Calculated properties

DFT-PBEsol gives karrooite (MgTi2O5) in Cmcm, #63 (+2% biaxial strain parallel to (100), zero out-of-plane strain) a strain energy of 9.614 meV atom⁻¹ and a half-trace of the in-plane stress tensor (compression negative) of 6.659 GPa.

hybrid DFT (HSE06) predicts that HfZrO4 in P-4m2 (+2.4% biaxial strain in the (001) plane) has a calculated band-gap energy of 5.42 eV.

DFT (LDA) gives Mg3As2 in Pn-3m, #224 (+2.4% biaxial strain parallel to (001), zero out-of-plane strain) a calculated minimum direct band gap of 0.505 eV. In the lab, unstrained Mg3As2 (cubic, Ia-3) shows a band gap of 2.6 eV.

GFN1-xTB (tight binding) predicts that InGa2N3 in Cm, #8 ((100) biaxial strain, ε = +1%) has a volume of 14.4 Å³ per atom.

DFT-PBE gives a 2D sheet of TaSnS4 a work function Φ of 5.94 eV.

DFT-PBE predicts that TiSiCSn in Pmm2, #25 has a density of states within about 0.2 eV of the Fermi energy of 0.656 states/eV per atom, an average vF of 2.613 10⁵ m/s, a spin polarization around the Fermi energy of 8.03 % and a max. atomic spin moment ms of 0.615 μB.

rVV10 predicts that Ge2Y2O5 in P-3m1 (remark: without LO-TO splitting) has an ω_max(Γ) of 460 cm^-1.

DFT-PBE gives L12 Ni3Al a density of states within about 0.2 eV of the Fermi energy of 0.876 states/eV per atom, an average vF of 2.403 10⁵ m/s, a spin polarization around the Fermi energy of -38.71 % and a max. atomic spin moment ms of 0.247 μB. As measured, Ni3Al (Pm-3m) has an ordered moment of 0.075 μB (cubic Cu3Au type (L1_2), for Ni, magnetisation).

Stillinger-Weber (force field) predicts that Cd2Hg5Se7 in R3m, #160 has a volume of 28.0 Å³ per atom.

RPBE predicts that HfMoV2O8 in P2, #3 has a volume of 12.7 Å³ per atom.

DFT-PBEsol predicts that Sn2ScTaO6 in Fm-3m, #225 (20 GPa) has a conduction-band effective mass of 0.22 m₀.

r²SCAN+rVV10 predicts that ordered Mg0.5Hg0.5S in R3m, #160 has a directionally averaged hole effective mass (harmonic mean) of 0.593 m₀.

DFT-PBE gives PbCuPF in P4/mmm, #123 a bulk modulus of 54 GPa.

DFT (r2SCAN) predicts that Zn2Al5 in C2/m (+1.5% biaxial strain in the (001) plane) has a lattice constant a of 9.458 angstrom, a b-axis lattice constant of 2.887 angstrom, a lattice constant c of 8.207 angstrom, a volumetric mass density of 3.959 g/cm3, a mean nearest-neighbour distance of 2.766 angstrom and a minimum distance from Al to its nearest neighbors of 2.775 angstrom.

DFT (LDA) predicts that ordered In0.5Ga0.5S in P-6m2, #187 has a minimum optical phonon frequency ω_min at the Γ point (imaginary modes negative) of 22.20 cm^-1.

r²SCAN0 predicts that ordered SnS0.5Se0.5 in Pmn2_1, #31 has a calculated band-gap energy of 1.86 eV.

PBE+D3(BJ) gives HfSSe in P2/m, #10 ((100) biaxial strain, ε = -3%) (remark: doubtful) a minimum optical phonon frequency ω_min at the Γ point (imaginary modes negative) of -44.11 cm^-1.

DFT (r2SCAN) gives CrF2 in P2_1/c, #14 a minimum distance from F to its nearest neighbors of 1.982 angstrom and a maximum distance from F to its first-shell neighbors of 1.996 angstrom.

DFT-PBE predicts that Sb2S2Te in I4/mmm, #139 (4.5 GPa) (remark: doubtful) has a density of states within about 0.2 eV of the Fermi energy of 0.117 states/eV per atom.

PET-OMAD-S (machine-learned potential) predicts that PbSi3C4 in P-43m, #215 has a bulk modulus of 179 GPa.

DFT-PBEsol gives ordered Sn0.75Si0.25C in Amm2, #38 (Ima2 atomic arrangement) a calculated band-gap energy of 0.86 eV.

HSEsol gives ordered YSc0.5In0.5N2 in I-4m2, #119 a calculated minimum direct band gap of 1.820 eV.

PBE+U gives Ca3FeTa2O9 in C2, #5 a lattice constant a of 9.438 angstrom, a b-axis lattice constant of 5.664 angstrom, a lattice constant c of 7.027 angstrom and a conventional unit cell angle β of 92.40 degrees.

DFT (r2SCAN) predicts that Ge3Hf3N8 in P-6, #174 ((0001) biaxial strain, ε = -1%) has a strain perpendicular to the (0001) plane of 0.651 %.

DFT (LDA) gives Ge2SbAsS5 in P3m1 (remark: doubtful: it includes the strain energy of another functional's geometry) a heat of formation of -0.30 eV atom⁻¹.

rSCAN predicts that ordered Mg0.25Cd0.5Zn0.25Te in P3m1, #156 has a conduction-band effective mass of 0.14 m₀.

DFT (LDA) predicts that novgorodovaite (CaCH2O3Cl) ((001) biaxial strain, ε = -1%) (remark: doubtful) has a conduction-band effective mass of 3.17 m₀.

DFT (LDA) gives ordered BaHf0.5Zr0.5O3 in P4/mmm, #123 (remark: doubtful: it includes the strain energy of another functional's geometry) a heat of formation of -3.86 eV atom⁻¹.

DFT-PBE predicts that Hf2TiNbO8 in P2/m, #10 (same cell size and shape as Hf2TiVO8) (remark: doubtful) has a density of states within about 0.4 eV of the Fermi energy of 0.310 states/eV per atom and a spin polarization around the Fermi energy of 27.38 %.

MACE-MPA-0 (machine-learned potential) gives Li2Zn2AlSb in R3m, #160 a volume of 19.2 Å³ per atom.

SevenNet-l3i5 (machine-learned potential) gives Cs2AgYCl6 in Fm-3m, #225 ((001) biaxial strain, ε = +2%) a volume of 32.6 Å³ per atom.

DFT-PBE predicts that BeHgZn2Te4 in C2, #5 has a directionally averaged hole effective mass (harmonic mean) of 0.200 m₀.